[HSE] LaPtSbO₆ [P312, no. 149]: calculated largest gap near E_F = 4.159 eV, calculated gap between the highest occupied and lowest unoccupied levels = 4.159 eV
[r²SCAN] MgScNO [P4/mmm], Y substituting for Sc, 1 in 8: calculated largest gap near E_F = 1.285 eV, calculated gap between the highest occupied and lowest unoccupied levels = 1.285 eV
[rVV10] Ga₁₆RhSe₁₅ [P3m1, no. 156]: calculated largest gap near E_F = 0.571 eV, calculated gap between the highest occupied and lowest unoccupied levels = 0.000 eV
[TM] Ag₂O₃ (silver(III) oxide) [Fdd2, no. 43], vanadium substituting for silver, 1 in 12: calculated largest gap near E_F = 0.381 eV, calculated gap between the highest occupied and lowest unoccupied levels = 0.000 eV
[TASK] γ-magnesium orthosilicate, hafnium substituting for magnesium, 1 in 8: calculated largest gap near E_F = 4.977 eV, calculated gap between the highest occupied and lowest unoccupied levels = 1.949 eV; vs observed: undoped Mg2SiO4 (forsterite, Pnma): optical gap 7.5 eV (single crystal, onset of absorption, possibly excitonic, band gap may be higher, optical transmission)
[r2SCAN+rVV10] Mg2TiSiN4 [Pmn21], neutral He interstitial, 32-atom cell: calculated largest gap near E_F = 3.103 eV, calculated gap between the highest occupied and lowest unoccupied levels = 3.103 eV
[HSE] Cs₂SeCl₆ (cesium hexachloroselenate) [Fm-3m, no. 225], neutral selenium vacancy, 36-atom cell: calculated largest gap near E_F = 1.996 eV, calculated gap between the highest occupied and lowest unoccupied levels = 1.996 eV
[DD-RSH-CAM] KBr₃ (potassium tribromide) [R-3m, no. 166], neutral bromine vacancy (4-fold site), 32-atom cell (remark: doubtful): calculated largest gap near E_F = 3.924 eV
[RS-DDH] CdSbP [C2, no. 5]: calculated largest gap near E_F = 0.561 eV, calculated gap between the highest occupied and lowest unoccupied levels = 0.561 eV
[r²SCAN] In₃GaAl₃P₇ [Cm, no. 8]: calculated largest gap near E_F = 1.436 eV, calculated gap between the highest occupied and lowest unoccupied levels = 1.436 eV
[HSE] Sn₃GeSi₂N₈ [R3m, no. 160], neutral tin antisite on the silicon site (4-fold site), 28-atom cell: calculated largest gap near E_F = 2.378 eV, calculated gap between the highest occupied and lowest unoccupied levels = 2.378 eV
[HSE] Sr2SnO4 [P42/ncm], S substituting for O (site 2 of 3), 1 in 16: calculated largest gap near E_F = 3.559 eV, calculated gap between the highest occupied and lowest unoccupied levels = 3.559 eV; vs observed: undoped Sr2SnO4 (Cmce): optical gap 4.6 eV (roughly, at an unstated temperature, by optical absorption)